Calculated properties

Formula, Space group, System, Method, Remark, Result, expt.
dipotassium disilicate (K₂Si₂O₅), "Cc, #9", -, SCAN, -, volume per atom 15.1 Å^3/atom, "volume 15.15 Å³/atom (150 K, diffraction)"
scheelite-type calcium molybdenum oxide, "I4₁/a, #88", -, DFT (r2SCAN), the highest polar mode's, ω_TO(Γ) 797 cm⁻¹, -
Be4Si2O7(OH)2, Cmc21, -, DFT (LDA), -, calculated min. direct gap 6.22 eV, -
tetragonal thallium indium selenide, -, -, hybrid DFT (HSE06), -, shear modulus (isotropic average) 12.4 GPa; isotropic modulus of elasticity E 31.8 GPa; isotropic Poisson ratio ν 0.285; elastic constant C11 38.1 GPa; elastic constant C12 14.6 GPa; elastic constant C13 11.9 GPa, "C11 42.11 GPa (single crystal, ultrasonic pulse-echo overlap), C12 12.59 GPa (single crystal, ultrasonic pulse-echo overlap), C13 8.93 GPa (single crystal, ultrasonic pulse-echo overlap)"
distorted-rutile niobium(IV) oxide, "I4₁/a, #88", -, LAK, -, shear modulus (isotropic average) 89.6 GPa; isotropic modulus of elasticity E 236 GPa; isotropic Poisson ratio ν 0.320; elastic constant C11 368 GPa; elastic constant C12 127 GPa; elastic constant C13 154 GPa, "shear modulus 97.7 GPa (tetragonal, 298 K, Hill average from single-crystal constants, ultrasonic pulse), Poisson's ratio 0.318 (tetragonal, 298 K, Hill average from single-crystal constants, ultrasonic pulse), C11 433 GPa (low-temperature phase (distorted rutile), single crystal, low temperature), C12 93 GPa (single crystal, 293 K), C13 171 GPa (low-temperature phase (distorted rutile), at low temperature)"
sillenite-type Bi₁₂GeO₂₀, -, -, hybrid DFT (HSE06), -, calculated min. direct gap 4.04 eV, -
potassium lead chloride (KPb₂Cl₅), "P2₁/c, #14", -, DFT (r2SCAN), it relaxed far from the starting structure; the highest polar mode's, ω_TO(Γ) 215 cm⁻¹, -
type-a potassium trifluorocuprate(II), -, -, PBE0, -, calculated band-gap energy 5.38 eV, -
rhombohedral cesium tribromogermanate, "R3m, #160", -, hybrid DFT (HSE06), -, heat of formation -1.20 eV/atom, -
zinc-blende indium monophosphide, -, -, r2SCAN0, -, calculated min. direct gap 2.31 eV, band gap 1.35 eV (cubic (-43m))
hexavanadium tridecaoxide (V₆O₁₃), "C2/m, #12", -, LAK, -, spin contribution to the V magnetic moment 0.80 Bohr magnetons; spin contribution to the O magnetic moment 0.16 Bohr magnetons, -
cobalt thiophosphate (CoPS₃), "C2/m, #12", -, rev-vdW-DF2, -, longitudinal sound velocity 4.27 km s⁻¹; transverse speed of sound 2.20 km s⁻¹; characteristic Debye temperature Θ 243 K, -
LuNi2B2C, I4/mmm, -, r2SCAN+D4, -, lattice parameter along the a axis 3.428 angstrom; unit-cell edge length c 10.523 angstrom, "a = 3.464, c = 10.631 Å (diffraction)"
Heusler Pd2TiSn, Fm-3m, -, B3LYP, -, volume per atom 17.2 Å^3/atom, -
pyrophanite (MnTiO3), R-3, on the r2SCAN+U structure, hybrid DFT (HSE06), -, calculated band-gap energy 3.57 eV, -
orthorhombic palladium diselenide, -, r²SCAN-relaxed geometry, "G0W0 and the Wannier-Mott model, for the lowest exciton, which may be dark or indirect", "estimated for the indirect exciton, with the direct one at 1.33 eV, and with the binding by the Wannier–Mott model", calculated optical band gap 0.79 eV, "band gap 0.5 eV (layered pentagonal, optical transmission and reflection)"
copper cobalt tin sulphide (Cu₂CoSnS₄), "I-42m, #121", -, AM05, -, volume per atom 18.7 Å^3/atom, volume 19.63 Å³/atom (diffraction)
YNiGe₃, "Cmmm, #65", -, DFT (LDA), -, longitudinal sound velocity 5.46 km s⁻¹; transverse speed of sound 3.19 km s⁻¹; characteristic Debye temperature Θ 408 K, "Debye temperature 236 K (from the heat capacity, on a single crystal)"
CsTa3O6(SeO3)2, P-3m1, -, r2SCAN0, -, volume per atom 15.6 Å^3/atom, "volume 15.47 Å³/atom (293 K, diffraction)"
K₃Cr₂P₃S₁₂, "P2₁/c, #14", -, r2SCAN0, it relaxed far from the starting structure, lattice parameter along the a axis 9.889 angstrom; b lattice parameter 12.439 angstrom; unit-cell edge length c 19.391 angstrom; crystallographic angle β 113.74 deg, -
spinel cadmium dichromium tetraoxide, "Fd-3m, #227", -, r2SCAN+U, -, lattice parameter along the a axis 8.624 angstrom, "a = 8.596 Å (cubic spinel, powder, 300 K, X-ray diffraction)"
tetragonal barium tungsten oxide, -, -, optB88-vdW, -, elastic constant C33 85.6 GPa; elastic constant C44 28.7 GPa; elastic constant C66 36.8 GPa, -
dinickel phosphide (Ni₂P), "P-62m, #189", -, LAK, -, lattice parameter along the a axis 5.868 angstrom; unit-cell edge length c 3.395 angstrom, "a = 5.861 Å (Ni2P type, 298 K, powder XRD)"
LuMnO3, P63cm, -, "PBEsol, Reuss's bound at 300 K, on the crystal relaxed again in that", -, bulk modulus 163 GPa, -